Calculated properties

LDA run on HfTaNb (I4mm) finished: theoretical band gap = 0.00 eV
r²SCAN run on CaAlLaGa (F-43m) finished: theoretical band gap = 0.00 eV
HSE06+D3 run on monoclinic PtS2Cl2 (#12), +1.6% uniaxial strain along [010] finished: theoretical band gap = 1.20 eV
HSE06 run on orthorhombic ordered Ta1.5Nb0.5Ni (#38) finished: theoretical band gap = 0.00 eV
r²SCANh run on tetragonal Na3VO4 (trisodium orthovanadate) (#121) finished: theoretical band gap = 5.24 eV
r²SCAN run on α-PbO2-type germanium(IV) oxide, +3% shear strain between [010] and [100] finished: theoretical band gap = 2.80 eV [experiment: unstrained GeO2 (rutile, P42/mnm): band gap = 4.68 eV (10 K, optical absorption)]
SCAN+rVV10 run on cubic Ag3AsSe4 (#215) finished: theoretical band gap = 0.00 eV
r²SCAN run on Sn2SeS3 (R-3m) finished: theoretical band gap = 1.08 eV
r²SCAN-L run on trigonal ordered Sn0.25Ge0.625Si0.125 (#156) finished: theoretical band gap = 0.00 eV
r²SCAN0 run on Be2Zn3SSe4 (R3m), at 6 GPa finished: theoretical band gap = 4.04 eV
HSE06 run on monoclinic CaPN (#11), on the lattice of CaAsN finished: theoretical band gap = 0.00 eV
GGA-PBEsol run on rhombohedral potassium metaniobate finished: theoretical band gap = 2.17 eV
mBJ run on tetragonal YVO4 (yttrium vanadate) (#141) finished: theoretical band gap = 3.71 eV [experiment: optical gap = 4.0 eV (approximate absorption edge)]
HISS run on rhombohedral ordered In0.75Al0.25P (#160), on the lattice of In3AlAs4 finished: theoretical band gap = 1.68 eV [experiment: In0.75Al0.25P (alloy, P63mc): band gap = 2.05 eV (nanostructure, 300 K, cathodoluminescence)]
B3PW91 run on monoclinic In3Ga3Sb2P4 (#8), +1.6% biaxial strain in the (001) plane finished: theoretical band gap = 0.99 eV
HISS run on Hf2GaN (P63/mmc) finished: theoretical band gap = 0.00 eV
GGA-PBEsol run on tetragonal Sc3Pd2Mg (#123) finished: theoretical band gap = 0.00 eV
HSEsol run on hexagonal Ru5Ni (#187), at 5 GPa finished: theoretical band gap = 0.00 eV
r²SCAN+D3(BJ) run on orthorhombic Zr2CSi (#26) finished: theoretical band gap = 0.00 eV
HSE06 run on rhombohedral NaLuPo2 (#166), +0.8% uniaxial strain along [11-20] finished: theoretical band gap = 1.69 eV
HSE06 run on BaCaZnTe3 (Cmcm), +4.5% shear strain between [001] and [100] finished: theoretical band gap = 2.04 eV
HSE06 run on Cd2ZnSeS2 (Cmc21) finished: theoretical band gap = 2.21 eV
HSE12s run on Nb3Mo3Ge2Si (P-62m) finished: theoretical band gap = 0.00 eV
HSE06 run on tetragonal ordered Mg0.6Cd0.4O (#139), on the lattice of Mg3Zn2O5 finished: theoretical band gap = 2.64 eV